When a Ge_O center (next to 6 Ba) in tribarium silicate [I4/mcm] (on 1 of 20 sublattice sites) is calculated with HSE12 (remark: doubtful: the run may have ended in a false, metastable or unconverged electronic or spin state), the theoretical width of the largest electronic gap close to E_F is 1.544 eV and the theoretical energy gap between occupied and unoccupied states is 0.000 eV.
We ran HSE on a Cu_Zn center (site 2 of 2) in ordered Cd₀.₂₅Hg₀.₂₅Zn₀.₅Se [P1] (on 1 of 8 sublattice sites) and found that its theoretical width of the largest electronic gap close to E_F is 1.162 eV and its theoretical energy gap between occupied and unoccupied states is 0.000 eV.
When a neutral Ca vacancy in KCaCl3 [Cmcm] (30-atom cell) is calculated with HSE (remark: doubtful: the cell, or its vacuum, may be too small for this result), the theoretical width of the largest electronic gap close to E_F is 4.636 eV, the theoretical energy gap between occupied and unoccupied states is 1.681 eV and the highest spin magnetic moment among all atomic sites is 0.389 Bohr magnetons.
When TlSe-type In₀.₅Ga₀.₅Te is calculated with r2SCAN0, the theoretical width of the largest electronic gap close to E_F is 0.969 eV and the theoretical energy gap between occupied and unoccupied states is 0.969 eV.
We ran RS-DDH on SrPdBi2O6 [R3] and found that its theoretical width of the largest electronic gap close to E_F is 2.226 eV and its theoretical energy gap between occupied and unoccupied states is 2.226 eV.
In the lab, undoped S4SiSr2 (monoclinic P21/m) shows a band gap of 4.35 eV (powder, diffuse reflectance). When a neutral Liᵢ center in S₄SiSr₂ [Ama2] (cell size N_atoms = 28) is calculated with LDA, the theoretical width of the largest electronic gap close to E_F is 2.722 eV and the theoretical energy gap between occupied and unoccupied states is 0.000 eV.
When HfIn₂MnO₆ [R3] is calculated with HSE, the theoretical width of the largest electronic gap close to E_F is 2.295 eV, the theoretical energy gap between occupied and unoccupied states is 2.295 eV and the highest spin magnetic moment among all atomic sites is 4.585 Bohr magnetons.
When a Zn_Ag center (site 2 of 2) in Ag₂LiSbSe₄ [I4̄] (on 1 of 8 sublattice sites) is calculated with HSE (remark: doubtful), the theoretical width of the largest electronic gap close to E_F is 0.663 eV.
When a neutral W vacancy in MgZn2WO6 [R3] (40-atom cell) is calculated with HSE (remark: doubtful), the theoretical width of the largest electronic gap close to E_F is 1.796 eV.
Measurements on GeSe (Pnma) find a band gap of 1.08 eV (powder, optical reflectance). We ran GGA-PBEsol on alpha-germanium(II) selenide [Pnma] and found that its theoretical width of the largest electronic gap close to E_F is 0.762 eV and its theoretical energy gap between occupied and unoccupied states is 0.762 eV.
When AlLa₅Se₈ [I4̄] is calculated with N12, the theoretical width of the largest electronic gap close to E_F is 0.432 eV and the theoretical energy gap between occupied and unoccupied states is 0.254 eV.
When a N_O center (4-fold site) in ordered Ba₀.₅Sr₀.₅SeO₄ [R3̄] (12.5% N doping) is calculated with HSE (remark: doubtful), the theoretical width of the largest electronic gap close to E_F is 2.620 eV.